## Pt3SiGe [Cmcm]
RPBE results
remark: doubtful: it includes the strain energy of another functional's geometry
E_form: -0.51 eV atom⁻¹

## Si3CGe2 [Cm], N substituting for C (site 1 of 2), 1 of 6 replaced
r2SCAN+D3(BJ)-ATM results
mean density of states in a window of roughly ±0.4 eV centred on EF: 0.108 states/eV per atom

## orthorhombic platinum monosilicide [Pnma]
DFT (PBEsol) results
remark: doubtful: it includes the strain energy of another functional's geometry
E_form: -0.73 eV atom⁻¹
expt.: formation enthalpy = -120 kJ/mol (298.15 K)

## cadmium mercury zinc telluride CdHgZnTe3 [Cm], (010) face, 9.2 Å slab
DFT (PBEsol) results
ionization energy: 5.21 eV

## ilmenite-type lithium metatantalate
r2SCAN meta-GGA results
static dielectric constant ε0: 19.3
expt.: LiTaO3 (R3c): static permittivity = 45 (single crystal)

## Ge2SnSi3N8 [C2]
HSE06@PBE results
theoretical bandgap: 3.76 eV

## ordered Zr0.5Ti0.5O2 [Pmma]
r2SCAN meta-GGA results
lattice parameter along the a axis: 3.903 Å
unit-cell edge length b: 3.887 Å
unit cell dimension c: 10.18 Å
crystallographic density Dx: 4.368 g/cm³
average nearest-neighbor distance ⟨dNN⟩: 1.984 Å
shortest interatomic distance: 1.937 Å
expt.: Zr0.5Ti0.5O2 (orthorhombic, Pbcn): density = 5.15 g/cm³ (theoretical density from unit cell)

## α-germanium, (001) face, H-terminated 8.5 Å slab
PBE0@PBE results
ionization energy: 5.45 eV

## α-molybdic anhydride [Pnma]
vdW-DF-cx results
hole conductivity effective mass (directional harmonic mean): 1.637 m_e

## W3SiGe5 [Fmm2], (010) face, 14.1 Å slab
DFT (PBE) results
mean density of states in a window of roughly ±0.2 eV centred on EF: 0.602 states/eV per atom

## scandium gallium aluminum nitride ScGaAlN3 [Imm2], (010) face, 6.6 Å slab
optB88-vdW results
remark: doubtful: it includes the strain energy of another functional's geometry
surface energy: 1.31 J m⁻²

## intermetallic FeCo2Pd3 [Cm]
SevenNet-0 (machine-learned potential) results
remark: doubtful: it relaxed to a cell whose proportions differ from the given one's by over 8%
θD from elastic constants: 281.9 K